Calculated properties

[GGA-PBEsol] Sr2PtO4 (Cmmm), on the lattice of Ca2PtO4 (remark: without LO-TO splitting): top optical phonon = 568 cm⁻¹
[GGA-PBEsol] YPdGa2Al4 (P4/mmm) (remark: without LO-TO splitting): top optical phonon = 331 cm⁻¹
[GGA-PBEsol] MgZnTe2 (I-42d), +1% biaxial strain in the (110) plane, other dimensions held (remark: without LO-TO splitting): top optical phonon = 249 cm⁻¹
[GGA-PBEsol] V2Ni (Fmmm), +1% biaxial strain in the (010) plane (remark: without LO-TO splitting): top optical phonon = 282 cm⁻¹
[GGA-PBEsol] BaMnPF (P4/nmm) (remark: without LO-TO splitting): top optical phonon = 374 cm⁻¹
[r²SCAN+D3(BJ)] CsTiO6I (P312) (remark: without LO-TO splitting): top optical phonon = 696 cm⁻¹
[HISS] MgScPtZn (F-43m) (remark: without LO-TO splitting): top optical phonon = 277 cm⁻¹
[HSE] TiGaB (P-6m2), +1% biaxial strain parallel to (0001), zero out-of-plane strain (remark: without LO-TO splitting): top optical phonon = 616 cm⁻¹
[r²SCAN] TiS (I4_1md) (remark: without LO-TO splitting): top optical phonon = 378 cm⁻¹
[PET-OMAD-S (machine-learned potential)] ScW2B4 (Immm) (remark: without LO-TO splitting): top optical phonon = 731 cm⁻¹
[GGA-PBEsol] Hf4Mo (R-3m) (remark: without LO-TO splitting): top optical phonon = 192 cm⁻¹
[GGA-PBEsol] HfO2 (C2/m) (remark: doubtful: two programs disagree under PBEsol; without LO-TO splitting): top optical phonon = 779 cm⁻¹ [measured: HfO2 (P21/c): highest zone-centre phonon = 773 cm⁻¹ (Raman scattering)]
[r²SCAN] In2Al5As4Bi3 (R3m), lattice fixed to that of In2Al5As4Sb3 (remark: without LO-TO splitting): top optical phonon = 379 cm⁻¹
[PET-OMAD-S+D3(BJ) (machine-learned potential)] Cd5PbS4Se2 (P3m1) (remark: without LO-TO splitting): top optical phonon = 307 cm⁻¹
[GGA-PBEsol] ordered In0.25Al0.75Sb (P-43m), pressure: 2 GPa (remark: without LO-TO splitting): top optical phonon = 333 cm⁻¹
[GGA-PBEsol] HfTaF6 (Fm-3m), lattice fixed to that of HfVF6 (remark: doubtful: a missing or small moment may come from starting with too little spin, or none; without LO-TO splitting): top optical phonon = 620 cm⁻¹
[GGA-PBEsol] ordered Cd0.5Zn0.5S0.5Se0.5 (P3m1) (remark: without LO-TO splitting): top optical phonon = 323 cm⁻¹
[r²SCAN] MnRuNiAl (F-43m), +0.75% strain applied along the [001] axis (remark: without LO-TO splitting): top optical phonon = 324 cm⁻¹
[r²SCAN] Co2NiGe2 (R3m), ε = +1.6% along [11-20], all other strain components zero (remark: without LO-TO splitting): top optical phonon = 274 cm⁻¹
[HSE] Lu5In (P4/mmm) (remark: without LO-TO splitting): top optical phonon = 124 cm⁻¹
[MACE-MPA-0 (machine-learned potential)] BaCa2O3 (Immm) (remark: without LO-TO splitting): top optical phonon = 436 cm⁻¹
[CHGNet 0.3.0 (machine-learned potential)] Cu2GeS3 (Imm2), -1.2% uniaxial strain along [001] (remark: without LO-TO splitting): top optical phonon = 275 cm⁻¹
[GGA-PBEsol] Co2AlSi (Fm-3m), +0.8% (110) biaxial strain (remark: without LO-TO splitting): top optical phonon = 373 cm⁻¹
[GGA-PBEsol] IrNi4Zn5 (P4/mmm) (remark: without LO-TO splitting): top optical phonon = 249 cm⁻¹
[GGA-PBEsol] Fr2CdTe2 (Ibam) (remark: without LO-TO splitting): top optical phonon = 153 cm⁻¹
[GGA-PBEsol] LaLuZrGa2 (I-4m2), pressure: 2 GPa (remark: without LO-TO splitting): top optical phonon = 229 cm⁻¹
[r²SCAN] Ca2MgS3 (Cc), lattice fixed to that of Ca2MgSe3 (remark: without LO-TO splitting): top optical phonon = 254 cm⁻¹
[HSE] LaCo2SnSi (I4mm), lattice fixed to that of LaCo2SiGe (remark: without LO-TO splitting): top optical phonon = 429 cm⁻¹
[PET-OMat-S (machine-learned potential)] Hf4SnPbAs6 (I-42m) (remark: without LO-TO splitting): top optical phonon = 232 cm⁻¹
[HSE] BaIr2BAs (I4mm) (remark: without LO-TO splitting): top optical phonon = 481 cm⁻¹
[r²SCAN] ordered Hf0.5Ti0.5NiGe2 (P4mm), pressure: 10 GPa (remark: without LO-TO splitting): top optical phonon = 300 cm⁻¹
[AM05] OsSi2 (Fm-3m), on the lattice of FeSi2 (remark: without LO-TO splitting): top optical phonon = 428 cm⁻¹